1. rhombohedral NbScMg<sub>2</sub>O<sub>6</sub> in R3, substitutional phosphorus on the oxygen site (site 1 of 2), 1 in 24: HSE06 unit-cell parameter a 5.257 Å, cell length c 14.23 Å, average bond length at the dopant site (4 nearest neighbors) 2.411 Å, relative change in volume per atom 4.025 %
2. monoclinic GaSc<sub>3</sub>Y<sub>2</sub>N<sub>6</sub> in C2/m: r2SCAN unit-cell parameter a 14.22 Å, unit-cell edge length b 3.267 Å, cell length c 6.515 Å
3. NiZrF6 in R-3: r2SCAN unit-cell parameter a 5.254 Å, cell length c 13.99 Å
4. trigonal Ge<sub>3</sub>Se<sub>2</sub>Te in P3m1, substitutional phosphorus on the selenium site (site 2 of 2), 1 in 8: r2SCAN+rVV10 unit-cell parameter a 3.940 Å, cell length c 10.63 Å, average bond length at the dopant site (3 nearest neighbors) 2.482 Å, relative change in volume per atom -2.455 %
5. SnZnYb, (11-20)-oriented film, about 9 Å thick: PBEsol unit-cell parameter a 7.188 Å, unit-cell edge length b 7.964 Å, mean distance to the closest neighbouring atom 2.791 Å, thickness d from the bottommost to the topmost atom 7.181 Å
6. rhombohedral SnGe<sub>3</sub>Te<sub>4</sub> in R3m, substitutional antimony on the tin site, 1 in 4: r2SCAN unit-cell parameter a 8.480 Å, cell length c 11.43 Å, average bond length at the dopant site (6 nearest neighbors) 3.105 Å, relative change in volume per atom -0.248 %
7. AlB2-type MgB<sub>2</sub>, substitutional copper on the magnesium site, 4.17% Cu: r2SCAN unit-cell parameter a 3.066 Å, cell length c 3.497 Å, average bond length at the dopant site (12 nearest neighbors) 2.478 Å, relative change in volume per atom -0.516 %
8. monoclinic ZnSrC<sub>2</sub>N<sub>4</sub> in P2<sub>1</sub>/m, substitutional silicon on the carbon site (site 1 of 2), 1 in 8: r2SCAN unit-cell parameter a 3.594 Å, unit-cell edge length b 6.391 Å, cell length c 10.31 Å, average bond length at the dopant site (2 nearest neighbors) 1.586 Å, relative change in volume per atom 1.889 %
9. tetragonal AlCu<sub>3</sub>S<sub>4</sub> in I-42m, substitutional phosphorus on the sulfur site, 1 in 16: r2SCAN unit-cell parameter a 5.216 Å, cell length c 10.54 Å, average bond length at the dopant site (4 nearest neighbors) 2.272 Å, relative change in volume per atom 0.076 %
10. monoclinic SnCdAg<sub>2</sub>S<sub>3</sub>Se in Cm, substitutional zinc on the silver site, 1 in 8: r2SCAN unit-cell parameter a 8.296 Å, unit-cell edge length b 8.220 Å, cell length c 7.228 Å, average bond length at the dopant site (4 nearest neighbors) 2.394 Å, relative change in volume per atom -0.419 %
11. EuRhSi3 in I4mm: PBEsol unit-cell parameter a 4.163 Å, cell length c 9.817 Å
12. rhombohedral La<sub>2</sub>O<sub>3</sub> in R-3, substitutional strontium on the lanthanum site (site 2 of 3), 1 in 12: r2SCAN unit-cell parameter a 6.265 Å, cell length c 16.71 Å, average bond length at the dopant site (6 nearest neighbors) 2.531 Å, relative change in volume per atom 0.685 %
13. orthorhombic MoSi<sub>2</sub> in Pnma: r2SCAN unit-cell parameter a 6.049 Å, unit-cell edge length b 3.334 Å, cell length c 8.376 Å, density 5.982 g/cc, mean distance to the closest neighbouring atom 2.496 Å, smallest interatomic separation 2.417 Å [measured: MoSi2 (tetragonal, I4/mmm): density = 6.25 g/cm³]
14. monoclinic Pt<sub>3</sub>Si: PBEsol unit-cell parameter a 7.704 Å, unit-cell edge length b 7.776 Å, cell length c 5.379 Å, lattice angle β of the conventional cell 133.5 ° [measured: a = 7.724, b = 7.767, c = 5.39 Å (on the paper's own axes)]
15. YSc4AlN6 in Pmmm, Mg substituting for Sc (site 2 of 2), 1 in 8: r2SCAN unit-cell parameter a 3.167 Å, unit-cell edge length b 4.556 Å, cell length c 9.532 Å, average bond length at the dopant site (6 nearest neighbors) 2.240 Å, relative change in volume per atom -0.764 %
16. tetragonal PtTi<sub>10</sub>Sb<sub>5</sub> in I422: r2SCAN unit-cell parameter a 10.48 Å, cell length c 5.289 Å
17. cubic TlLa<sub>3</sub>C in Pm-3m: r2SCAN unit-cell parameter a 5.245 Å
18. cubic AlNiPdRh in F-43m: r2SCAN unit-cell parameter a 5.942 Å
19. trigonal Y<sub>2</sub>BaS<sub>3</sub> in P-3m1, substitutional tantalum on the yttrium site, 1 in 8: r2SCAN unit-cell parameter a 4.006 Å, cell length c 10.20 Å, average bond length at the dopant site (6 nearest neighbors) 2.678 Å, relative change in volume per atom -2.406 %
20. tetragonal Al<sub>3</sub>InSb<sub>4</sub> in I-42m: r2SCAN unit-cell parameter a 6.268 Å, cell length c 12.52 Å
21. Pd8GaGe2 in Immm: r2SCAN unit-cell parameter a 4.013 Å, unit-cell edge length b 7.069 Å, cell length c 11.66 Å, density 10.70 g/cc, mean distance to the closest neighbouring atom 2.559 Å, smallest interatomic separation 2.549 Å
22. Nb<sub>2</sub>Hf<sub>3</sub>C<sub>3</sub>N<sub>2</sub>, (110)-oriented film, about 9 Å thick (on the ordered crystal's own axes): PBEsol unit-cell parameter a 4.497 Å, unit-cell edge length b 22.62 Å, mean distance to the closest neighbouring atom 2.157 Å, thickness d from the bottommost to the topmost atom 6.966 Å
23. monoclinic Pt<sub>2</sub>TiHfS<sub>8</sub> in P2/m: HSE06+D3 unit-cell parameter a 8.169 Å, unit-cell edge length b 3.523 Å, cell length c 8.407 Å, density 5.991 g/cc, mean distance to the closest neighbouring atom 2.405 Å, Ti–neighbour distance averaged over the 6 closest atoms 2.427 Å
24. 1T-NbSe2 in P-3m1, Ni substituting for Nb, 11.1% Ni: r2SCAN+rVV10 unit-cell parameter a 3.505 Å, cell length c 6.172 Å, average bond length at the dopant site (6 nearest neighbors) 2.412 Å, relative change in volume per atom -0.799 %